InWO₄ [#164] | DFT-PBEsol | volume 18.2 Å^3/atom
Sc₃Sb₂Te [#164], with the lattice vectors of Y₃Sb₂Te | MACE-MPA-0 (machine-learned potential) | modulus of rigidity (Hill average) 21.26 GPa | isotropic Young's modulus in the Voigt–Reuss–Hill (VRH) scheme 51.55 GPa | C11 61.04 GPa | C12 15.66 GPa | C13 13.94 GPa | C33 59.50 GPa
Ba₄Sb₂S [#139] | DFT-HSE06 | volume 43.6 Å^3/atom
PdCoSrO₆ [#162] | optPBE-vdW | maximum site-projected spin moment 1.105 μ_B
TaGeW₂Si₂ [#38], under an applied pressure of 5 GPa | DFT-r2SCAN | longest Ge–neighbour distance in the first coordination sphere 3.330 Å | relative change in volume ΔV/V0 -2.320 %
1T-TaSe₂ | HSE06+D3(BJ) (remark: doubtful: it includes the strain energy of another functional's geometry) | ΔHf -0.88 eV atom⁻¹
C₂H₂Cl₄ [#14] | rVV10 (remark: without LO-TO splitting) | highest-frequency Γ mode without LO–TO splitting 3031 cm-1
SnPb₃Se₂Te₂ [#123], -1.5% strain applied along the [110] axis | PET-OMat-S (machine-learned potential) | strain energy Es 2.453 meV atom⁻¹ | uniaxial stress σ (positive in tension) -1.668 GPa
Ru₇ScZr [#8] | SevenNet-l3i5 (machine-learned potential) | bulk modulus K 191 GPa
C12H28NiP2Se4 [P21/c], at 6 GPa | rVV10 | volume 8.4 Å^3/atom [expt.: C12H28NiP2Se4 (P21/c) at ambient pressure: volume 10.85 Å³/atom (100 K, diffraction)]
MnCuRbTe₂ [#119] | PBEsol+SOC (remark: doubtful: the gap is so narrow that the bands may be crossed or inverted) | calculated bandgap 0.09 eV
U₂Cs₂O₇ [#12], biaxial ε∥ = +1.5%, (001) plane | r2SCAN+D3(BJ) | strain energy Es 5.276 meV atom⁻¹ | average of the two in-plane principal stresses (tension taken as positive) 2.787 GPa